How well do first-principles methods describe ScCl3·6H2O (P21/c)?

### Volume
| source | value | notes |
|---|---|---|
| lab | 11.47 Å³/atom | 173 K, diffraction |
| r2SCAN+rVV10 | 10.98 Å³/atom | calculated |